{"formula": "wurtzite gallium monoarsenide", "sg": "#186", "xc": "GFN1-xTB (tight binding)", "transverse speed of sound in a polycrystal [km/s]": 2.449, "elastic Debye temperature [K]": 281.1, "experiment": "GaAs (F-43m): transverse speed of sound 3.35 km/s (300 K), Debye temperature 362 K (273.2 K, calorimetric)"}
{"formula": "Al7PAs6", "sg": "#146", "xc": "PBEsol", "transverse speed of sound in a polycrystal [km/s]": 3.381, "elastic Debye temperature [K]": 396.9}
{"formula": "C40 vanadium disilicide", "xc": "PBE", "transverse speed of sound in a polycrystal [km/s]": 5.654, "elastic Debye temperature [K]": 792.5, "experiment": "transverse speed of sound 5.535 km/s (ultrasonic), Debye temperature 665 K (calorimetric, low-temperature specific heat)"}
{"formula": "ZrTiSi2", "sg": "#47", "xc": "PBE", "transverse speed of sound in a polycrystal [km/s]": 2.683, "elastic Debye temperature [K]": 354.6}
{"formula": "WNbSi2", "sg": "#71", "case": "at the lattice parameters of TiNbSi2", "xc": "PBEsol", "transverse speed of sound in a polycrystal [km/s]": 2.534, "elastic Debye temperature [K]": 345.6}
{"formula": "monoclinic HfO2", "sg": "P21/c", "xc": "PBEsol", "transverse speed of sound in a polycrystal [km/s]": 3.140, "elastic Debye temperature [K]": 462.5, "experiment": "Debye temperature 484 K (polycrystal, from elastic constants, from sonic-resonance elastic moduli)"}
{"formula": "Sc2In3AlN6", "sg": "#69", "case": "67% unlike-species pairs, Fmmm ordering", "xc": "PET-MAD-S 1.6 (machine-learned potential)", "transverse speed of sound in a polycrystal [km/s]": 4.434, "elastic Debye temperature [K]": 648.4}
{"formula": "Mg4HgTe5", "sg": "Imm2", "xc": "PBE", "transverse speed of sound in a polycrystal [km/s]": 1.681, "elastic Debye temperature [K]": 171.9}
{"formula": "Cu (copper)", "xc": "PBEsol", "transverse speed of sound in a polycrystal [km/s]": 2.522, "elastic Debye temperature [K]": 375.1, "experiment": "transverse speed of sound 2.27 km/s (298 K), Debye temperature 344 K (fcc)"}
{"formula": "VWSi2", "sg": "#47", "xc": "LDA", "transverse speed of sound in a polycrystal [km/s]": 3.237, "elastic Debye temperature [K]": 455.6}
{"formula": "cubic indium mononitride", "xc": "SevenNet-l3i5 (machine-learned potential)", "transverse speed of sound in a polycrystal [km/s]": 2.645, "elastic Debye temperature [K]": 349.4, "experiment": "InN (P63mc): Debye temperature 660 K (calorimetric, fit over narrow temperature range, heat capacity Debye fit)"}
{"formula": "GeSi3", "sg": "#63", "xc": "LDA", "transverse speed of sound in a polycrystal [km/s]": 4.446, "elastic Debye temperature [K]": 538.6}
{"formula": "In3ScO6", "sg": "#148", "case": "50% unlike-species pairs, R-3 ordering", "xc": "SevenNet-0 (machine-learned potential)", "transverse speed of sound in a polycrystal [km/s]": 3.011, "elastic Debye temperature [K]": 428.3}
{"formula": "Ag (metallic silver)", "xc": "PBEsol", "transverse speed of sound in a polycrystal [km/s]": 1.831, "elastic Debye temperature [K]": 240.5, "experiment": "transverse speed of sound 1.6 km/s (isotropic), Debye temperature 225 K (bulk)"}
{"formula": "Mg3ZnO4", "sg": "#65", "xc": "optB88-vdW", "transverse speed of sound in a polycrystal [km/s]": 4.981, "elastic Debye temperature [K]": 767.6}
{"formula": "BiNbO4 (bismuth orthoniobate)", "sg": "#65", "xc": "PBEsol", "transverse speed of sound in a polycrystal [km/s]": 2.908, "elastic Debye temperature [K]": 403.0}
{"formula": "SrGa2 (strontium digallide)", "sg": "#191", "xc": "PBEsol", "transverse speed of sound in a polycrystal [km/s]": 2.611, "elastic Debye temperature [K]": 293.8}
{"formula": "ReNi2Zn", "sg": "#47", "xc": "optB88-vdW", "transverse speed of sound in a polycrystal [km/s]": 2.413, "elastic Debye temperature [K]": 348.5}
{"formula": "Zr3GeO8", "sg": "C2/m", "xc": "PBE", "transverse speed of sound in a polycrystal [km/s]": 4.217, "elastic Debye temperature [K]": 607.7}
{"formula": "InBSb2", "sg": "#160", "xc": "PBE", "transverse speed of sound in a polycrystal [km/s]": 1.929, "elastic Debye temperature [K]": 214.8}
{"formula": "hcp Ir", "sg": "P63/mmc", "xc": "PBE", "transverse speed of sound in a polycrystal [km/s]": 2.571, "elastic Debye temperature [K]": 350.7, "experiment": "Ir (A1, Fm-3m): Debye temperature 425 K; Ir (fcc, Fm-3m): transverse speed of sound 3050 m/s"}
{"formula": "Sb", "sg": "Im-3m", "xc": "PBEsol", "transverse speed of sound in a polycrystal [km/s]": 1.864, "elastic Debye temperature [K]": 210.5, "experiment": "Sb (R-3m): transverse speed of sound 1800 m/s (295 K), Debye temperature 207 K (calorimetric, low-temperature limit where available)"}
{"formula": "Ca2GeO4 (dicalcium germanate)", "sg": "#55", "xc": "PBE", "transverse speed of sound in a polycrystal [km/s]": 4.084, "elastic Debye temperature [K]": 586.9}
{"formula": "WMo3N4", "sg": "#42", "xc": "MACE-MPA-0 (machine-learned potential)", "transverse speed of sound in a polycrystal [km/s]": 4.410, "elastic Debye temperature [K]": 680.6}
{"formula": "CSi5N8", "sg": "I-4", "xc": "GFN1-xTB (tight binding)", "transverse speed of sound in a polycrystal [km/s]": 5.861, "elastic Debye temperature [K]": 920.7}
{"formula": "Hf2VRh", "sg": "#141", "xc": "MACE-MPA-0 (machine-learned potential)", "transverse speed of sound in a polycrystal [km/s]": 2.149, "elastic Debye temperature [K]": 275.4}
{"formula": "LaPbAlTiO6", "sg": "#131", "xc": "MACE-MPA-0 (machine-learned potential)", "transverse speed of sound in a polycrystal [km/s]": 3.736, "elastic Debye temperature [K]": 542.8}
{"formula": "SnSi9", "sg": "#82", "xc": "PBE", "transverse speed of sound in a polycrystal [km/s]": 4.453, "elastic Debye temperature [K]": 526.0}
{"formula": "wurtzite InP", "sg": "P63mc", "xc": "GFN1-xTB (tight binding)", "transverse speed of sound in a polycrystal [km/s]": 2.378, "elastic Debye temperature [K]": 265.6, "experiment": "InP (zincblende, F-43m): transverse speed of sound 3.1 km/s (300 K), Debye temperature 420 K (273 K, calorimetric)"}
{"formula": "MnCoNi6", "sg": "#123", "xc": "PBEsol", "transverse speed of sound in a polycrystal [km/s]": 3.410, "elastic Debye temperature [K]": 514.9}
{"formula": "PbGe2SiO8", "sg": "#65", "xc": "PBEsol", "transverse speed of sound in a polycrystal [km/s]": 3.925, "elastic Debye temperature [K]": 603.1}
{"formula": "HfTiNbN3", "sg": "#65", "xc": "MACE-MPA-0 (machine-learned potential)", "transverse speed of sound in a polycrystal [km/s]": 3.520, "elastic Debye temperature [K]": 530.4}